Computed values

According to r²SCAN+rVV10, LiPS₄Zn (space group P-42₁m) has an average volume per atom of 20.8 Å³/atom. As measured, LiPS4Zn (I-4) has a volume of 20.96 Å³/atom (diffraction).
At the HSE06 hybrid DFT level, Cu₃HfLiS₄ (space group P-43m) shows an average volume per atom of 19.8 Å³/atom.
At the r²SCAN+rVV10 level, Hg4O2BrF (space group P1) shows an average volume per atom of 22.4 Å³/atom.
According to GGA-PBE, BiIO₂Sr (space group Cmcm) has an average volume per atom of 24.0 Å³/atom. In the lab, it shows a volume of 22.80 Å³/atom (diffraction).
At the r2SCAN meta-GGA level, O₂Sb (space group P4₂/mnm) shows an average volume per atom of 13.6 Å³/atom. In experiments on O2Sb (Pna21), the volume is 12.81 Å³/atom (diffraction).
According to r2SCAN meta-GGA, LaNaP₂Rb₂ (space group Ibam) has an average volume per atom of 34.2 Å³/atom.
According to r2SCAN meta-GGA, Cr₅KTe₈ (space group C2/m) has an average volume per atom of 27.6 Å³/atom.
According to r²SCAN+U, ytterbium iron garnet (Fe₅O₁₂Yb₃) has an average volume per atom of 11.6 Å³/atom.
According to r2SCAN meta-GGA, F₅Li₂Os (space group I422) has an average volume per atom of 14.4 Å³/atom.
According to r²SCAN+rVV10, defect chalcopyrite Al₂CdTe₄ (space group I-4) has an average volume per atom of 32.3 Å³/atom.
At the vdW-DF-cx level, NNbS₄ (space group P-1) shows an average volume per atom of 22.6 Å³/atom.
At the r²SCAN+rVV10 level, CsVS2 (space group Immm) shows an average volume per atom of 29.7 Å³/atom.
At the r²SCAN+U level, F₄Na₄NiO (space group R3m) shows an average volume per atom of 11.5 Å³/atom.
At the r²SCAN+rVV10 level, H₄O₄Si (space group I4₁/a) shows an average volume per atom of 8.9 Å³/atom.
According to r2SCAN meta-GGA, Br₄S₂Te₂Zr₃ (space group P2/m) has an average volume per atom of 31.2 Å³/atom.
At the r2SCAN meta-GGA level, ordered Ba₀.₅Ca₀.₅SiO₃ (space group P4/mmm) shows an average volume per atom of 10.0 Å³/atom.
At the r²SCAN+rVV10 level, BaMo₃Te₃ (space group P6₃/m) shows an average volume per atom of 25.9 Å³/atom.
At the PBE0 level, F₇LaZr (space group Cmcm) shows an average volume per atom of 19.8 Å³/atom.
At the r²SCAN+D4 level, LaAlCO (space group P4/nmm) shows an average volume per atom of 15.0 Å³/atom.
At the r2SCAN meta-GGA level, ZrP (space group Fm-3m) (no spin) shows an average volume per atom of 18.5 Å³/atom. Measurements on ZrP (Fm-3m) find a volume of 18.30 Å³/atom (diffraction).
According to r²SCAN+rVV10, BeNi3S4 (space group P-4m2) has an average volume per atom of 15.2 Å³/atom.
According to r2SCAN meta-GGA, AlCaCsF₆ (space group F-43m) has an average volume per atom of 15.9 Å³/atom.
According to r2SCAN meta-GGA, Mn4Si (space group R-3m) has an average volume per atom of 13.4 Å³/atom.
At the r²SCAN+rVV10 level, Cl₃GeH (space group Pnma) shows an average volume per atom of 23.8 Å³/atom.
According to r²SCAN+rVV10, ordered CsI₀.₇₅Cl₀.₂₅ (space group Pmmm) has an average volume per atom of 43.9 Å³/atom.
According to r²SCAN+U, O₁₂Rb₃U₄ (space group P4mm) has an average volume per atom of 16.7 Å³/atom.
At the r2SCAN meta-GGA level, AcCl₂LuO₂ (space group Pmc2₁) shows an average volume per atom of 19.5 Å³/atom.
According to GGA-PBE, AgAuLa₂ (space group Fm-3m) has an average volume per atom of 27.5 Å³/atom.
At the r²SCAN+rVV10 level, Cl₂OV₂ (space group P-6m2) shows an average volume per atom of 16.4 Å³/atom.
At the r2SCAN meta-GGA level, O₄SSr (space group I4₁/amd) shows an average volume per atom of 14.0 Å³/atom. Experimentally, O4SSr (Pnma) has a volume of 12.83 Å³/atom (diffraction).
According to GGA-PBE, Ge₂La₂Mg (space group P4/mbm) has an average volume per atom of 26.2 Å³/atom.
At the r²SCAN+U level, CuF₆MnRb (space group P-4m2) shows an average volume per atom of 14.0 Å³/atom.